Calculated properties

Calculations on Ni₂Nb (space group Cmcm, No. 63) with r2SCAN (remark: without LO-TO splitting) yield a highest optical phonon frequency at Γ of 246 1/cm.
Calculations on tantalum diselenide (TaSe₂) (space group R-3m, No. 166) (-2.25% uniaxial strain along [11-20]) with LDA (remark: without LO-TO splitting) yield a highest optical phonon frequency at Γ of 275 1/cm.
Calculations on ZrNi5 (space group Cmmm) (+1.6% uniaxial strain along [010]) with r2SCAN (remark: without LO-TO splitting) yield a highest optical phonon frequency at Γ of 259 1/cm.
With MACE-MPA-0 (machine-learned potential), we obtain for Zn₃Ba₂S₅ (space group Cmmm, No. 65) (remark: without LO-TO splitting) a highest optical phonon frequency at Γ of 302 1/cm.
With PET-OMAD-S (machine-learned potential), we obtain for AlGaS₃ (space group R3c, No. 161) (remark: without LO-TO splitting) a highest optical phonon frequency at Γ of 387 1/cm.
With Stillinger-Weber (force field), we obtain for Zn₃Hg₃S₂Te₄ (space group P3m1, No. 156) (remark: without LO-TO splitting) a highest optical phonon frequency at Γ of 392 1/cm.
With HSE06, we obtain for OsFrF₆ (space group R-3m, No. 166) (remark: without LO-TO splitting) a highest optical phonon frequency at Γ of 693 1/cm.
With HSE06, we obtain for CdZnO₂ (space group P4/mmm, No. 123) (+3.6% uniaxial strain along [001]) (remark: without LO-TO splitting) a highest optical phonon frequency at Γ of 433 1/cm.
With r2SCAN, we obtain for SrNa₂GeCl₆ (space group R3, No. 146) (remark: without LO-TO splitting) a highest optical phonon frequency at Γ of 233 1/cm.
Calculations on AgSrSi₃ (space group I4mm, No. 107) with r2SCAN (remark: without LO-TO splitting) yield a highest optical phonon frequency at Γ of 356 1/cm.
Calculations on Ta3As (space group Pm-3n) (on the lattice of V3As) with BEEF-vdW (remark: without LO-TO splitting) yield a highest optical phonon frequency at Γ of 350 1/cm.
With HSE06, we obtain for Cu₂Pt (space group P-3m1, No. 164) (remark: without LO-TO splitting) a highest optical phonon frequency at Γ of 227 1/cm.
Calculations on KSbO2 (space group C2/c) with PBEsol (remark: without LO-TO splitting) yield a highest optical phonon frequency at Γ of 594 1/cm.
Calculations on GaSrB₂O₆ (space group R-3, No. 148) (+0.5% biaxial strain in the (0001) plane) with PET-OMat-S (machine-learned potential) (remark: without LO-TO splitting) yield a highest optical phonon frequency at Γ of 1168 1/cm.
Calculations on Al₂Ge₄O₁₁ (space group P-1, No. 2) with rVV10 (remark: without LO-TO splitting) yield a highest optical phonon frequency at Γ of 1024 1/cm.
Calculations on NiIrSrB₂ (space group I-4m2, No. 119) with HSE06 (remark: without LO-TO splitting) yield a highest optical phonon frequency at Γ of 587 1/cm.
With SevenNet-l3i5 (machine-learned potential), we obtain for AlGe₂Sb (space group I-42d, No. 122) (remark: without LO-TO splitting) a highest optical phonon frequency at Γ of 302 1/cm.
With r2SCAN, we obtain for ζ′-SnAu₅ (at 15 GPa) (remark: without LO-TO splitting) a highest optical phonon frequency at Γ of 170 1/cm.
With PBEsol, we obtain for Li₃PTe₄ (space group P-43m, No. 215) (remark: without LO-TO splitting) a highest optical phonon frequency at Γ of 383 1/cm.
With HSE06, we obtain for Y2NiAg (space group Amm2) (+2.25% shear strain between [001] and [100]) (remark: without LO-TO splitting) a highest optical phonon frequency at Γ of 190 1/cm.
Calculations on SnCd4Se2Te3 (space group R3m) with PET-MAD-S 1.6 (machine-learned potential) (remark: without LO-TO splitting) yield a highest optical phonon frequency at Γ of 148 1/cm.
Calculations on In₂ZnS₂Se₂ (space group P1, No. 1) (at 2 GPa) with HSE06 (remark: without LO-TO splitting) yield a highest optical phonon frequency at Γ of 329 1/cm.
With PBEsol, we obtain for GaAlIn₂B₂N₆ (space group P1, No. 1) (at 4.5 GPa) (remark: without LO-TO splitting) a highest optical phonon frequency at Γ of 1294 1/cm.
Calculations on Cd₄BeSSe₄ (space group R3m, No. 160) with HSE06 (remark: without LO-TO splitting) yield a highest optical phonon frequency at Γ of 536 1/cm.
With PET-MAD-S 1.6+D3(BJ) (machine-learned potential), we obtain for InScY₂N₄ (space group Cmmm, No. 65) (remark: without LO-TO splitting) a highest optical phonon frequency at Γ of 624 1/cm.
Calculations on RbBe4As3 (space group P4/mmm) with r2SCAN (remark: without LO-TO splitting) yield a highest optical phonon frequency at Γ of 560 1/cm.
With PBEsol, we obtain for Ni₂Y₂GeSi (space group P-6m2, No. 187) (remark: without LO-TO splitting) a highest optical phonon frequency at Γ of 323 1/cm.
With PBEsol, we obtain for LiNbO3-type zinc metatitanate (space group R3c, No. 161) (-4.5% uniaxial strain along [0001], other dimensions held) (remark: without LO-TO splitting) a highest optical phonon frequency at Γ of 798 1/cm.
With HSE06, we obtain for beta1-AlCu₃ (remark: without LO-TO splitting) a highest optical phonon frequency at Γ of 281 1/cm.
Calculations on PdNiPt₈ (space group P4/m, No. 83) (+1.6% biaxial strain in the (001) plane) with EAM (force field) (remark: without LO-TO splitting) yield a highest optical phonon frequency at Γ of 192 1/cm.
Calculations on yttrium pyrogermanate (Y₂Ge₂O₇) (space group C2/m, No. 12) (-1% biaxial strain in the (001) plane) with CHGNet 0.3.0+D3(BJ) (machine-learned potential) (remark: without LO-TO splitting) yield a highest optical phonon frequency at Γ of 880 1/cm.
With rev-vdW-DF2, we obtain for rhombohedral Bi2Te3 (space group R-3m) (-1.5% uniaxial strain along [11-20]) (remark: without LO-TO splitting) a highest optical phonon frequency at Γ of 140 1/cm. In experiments on unstrained Bi2Te3 (R-3m), the highest zone-centre phonon is 132.1 cm⁻¹ (Raman).